Computed values

NbK3O8 (space group I-42m) (+3.6% biaxial strain in the (100) plane) was studied in PBE0@PBE, where its calculated VBM–CBM gap equals 5.87 eV.
Al3Ga3As5Sb (space group P3m1) (-3% biaxial strain in the (10-10) plane) was studied in DFT-PBE, where its E_strained − E_unstrained equals 18.53 meV/atom and its mean in-plane stress σ_∥ (positive = tensile) equals -4.104 GPa.
W3MoSe8 (space group Imm2) (-3% biaxial strain in the (010) plane) was studied in GFN1-xTB (tight binding) (remark: doubtful), where its average electron effective mass equals 0.53 m_e.
Within DFT-HSE06, strontium titanate (space group Amm2) is found to have a calculated minimum direct band gap of 3.719 eV. In experiments on SrTiO3 (cubic perovskite, Pm-3m), the smallest direct gap is 3.77 eV (single crystal, 300 K, spectroscopic ellipsometry).
Within DFT-PBE, Co7Pd3 (space group P3m1) (-1% uniaxial strain along [1-100]) is found to have a total magnetic moment per atom of 1.31 μB/atom.
berlinite (AlPO4) (space group P3121) (-1.5% uniaxial strain along [11-20]) was studied in DFT (LDA), where its E_strained − E_unstrained equals 0.488 meV/atom and its uniaxial stress (tension positive) equals -0.828 GPa.
TiGe3O8 (space group Immm) was studied in DFT-PBE, where its calculated VBM–CBM gap equals 1.59 eV.
Within PW91, B2 YRh (space group Pm-3m) (at 4 GPa) (remark: doubtful) is found to have a density of states within about 0.2 eV of the Fermi energy of 0.532 states/eV per atom and an average v_F of 4.853 10⁵ m/s.
Co11HfY (space group Imm2) (+3.38% shear strain between [001] and [010]) was studied in DFT-PBEsol, where its density of states within about 0.4 eV of the Fermi energy equals 1.225 states/eV per atom, its spin polarization near E_F equals -55.16 %, its maximum atom-resolved spin moment equals 1.621 μ_B, its E_strained − E_unstrained equals 2.304 meV/atom and its tangential stress equals 1.767 GPa.
ordered AlSb0.75As0.25 (space group P-43m) was studied in AM05 (remark: doubtful: it includes the strain energy of another functional's geometry), where its E_f equals -0.15 eV atom⁻¹.
chalcopyrite copper indium diselenide (+2% biaxial strain in the (001) plane, other dimensions held) was studied in PET-OMat-S (machine-learned potential), where its E_strained − E_unstrained equals 6.884 meV/atom and its mean in-plane stress σ_∥ (positive = tensile) equals 2.076 GPa.
Cu3Se2Te (space group P3m1) was studied in SevenNet-l3i5 (machine-learned potential), where its E_f equals -0.09 eV atom⁻¹.
zirconium tetraiodide (space group P-43m) (-2% biaxial strain in the (001) plane) was studied in CHGNet 0.3.0+D3(BJ) (machine-learned potential), where its average volume per atom equals 44.4 Å^3/atom.
ordered Si0.5Ge0.5 (space group R3) was studied in PET-OMat-S (machine-learned potential), where its elastic stiffness coefficient c44 equals 44.35 GPa.
HfF2I2 (space group Cmmm) was studied in SevenNet-l3i5+D3(BJ) (machine-learned potential), where its average volume per atom equals 31.1 Å^3/atom.
Within optB88-vdW, niobium phosphide (space group I4_1md) (at 2.5 GPa) is found to have a calculated VBM–CBM gap of 0.00 eV. In the lab, NbP (I41md) at ambient pressure shows a band gap of 0 eV (a metal, no gap).
Within DFT-PBE, Sn5Ge5Si2 (space group Cm) (+5.4% shear strain between [100] and [010]) is found to have a density of states within about 0.4 eV of the Fermi energy of 0.119 states/eV per atom, an E_strained − E_unstrained of 9.254 meV/atom and a tangential stress of 1.971 GPa.
silica (space group P6_222) (-0.5% uniaxial strain along [0001]) was studied in Vashishta (force field), where its E_strained − E_unstrained equals 0.069 meV/atom and its uniaxial stress (tension positive) equals -0.273 GPa.
strontium diazenide (space group I4/mmm) was studied in DFT (LDA) (remark: without LO-TO splitting), where its highest optical phonon frequency at Γ equals 1542 1/cm.
Ta3C2 (space group R3m) was studied in SCAN, where its density of states within about 0.2 eV of the Fermi energy equals 0.390 states/eV per atom.
Within MACE-MPA-0 (machine-learned potential), Ag7Li (space group Fm-3m) is found to have an E_f of -0.07 eV atom⁻¹.
Within DFT (LDA), rutile tin dioxide (+1.5% uniaxial strain along [001]) is found to have an average volume per atom of 11.8 Å^3/atom. Experiment gives unstrained SnO2 (P42/mnm) a volume of 11.92 Å³/atom (diffraction).
Within PET-OMat-S (machine-learned potential), body-centered cubic vanadium is found to have an average volume per atom of 13.4 Å^3/atom. Measurements on it find a volume of 13.82 Å³/atom (diffraction).
Within DFT-PBE, Ni2PdCuSn4 (space group P2/m) is found to have a calculated VBM–CBM gap of 0.00 eV.
Within DFT-PBE, calcite-type iron borate (space group R-3c) is found to have a total magnetic moment per atom of 0.00 μB/atom.
MoW2VSi8 (space group P2/m) was studied in PET-MAD-S 1.6 (machine-learned potential), where its minimum optical phonon frequency ω_min at the Γ point (imaginary modes negative) equals 133.0 1/cm.
Within DFT (LDA), body-centered cubic silver (remark: doubtful) is found to have a density of states within about 0.2 eV of the Fermi energy of 0.290 states/eV per atom.
Within optB88-vdW, Hf5S2Se8 (space group P-3m1) is found to have an average volume per atom of 25.0 Å^3/atom.
Within DFT-PBE, FePd (space group Pm-3m) is found to have a density of states within about 0.2 eV of the Fermi energy of 1.433 states/eV per atom, an average v_F of 2.832 10⁵ m/s, a spin polarization near E_F of -83.40 % and a maximum atom-resolved spin moment of 3.099 μ_B. Experimentally, FePd (P4/mmm) has an ordered moment of 2.9 μB (for Fe, neutron diffraction).
PtSn2ZrS8 (space group C2/m) was studied in DFT-PBEsol (remark: doubtful), where its average electron effective mass equals 0.40 m_e.
wurtzite indium antimonide was studied in DFT (LDA), where its average volume per atom equals 33.2 Å^3/atom. As measured, InSb (F-43m) has a volume of 33.85 Å³/atom (diffraction).
Within HSE06@PBE, MgGeO2 (space group C2/m) is found to have a calculated minimum direct band gap of 3.925 eV.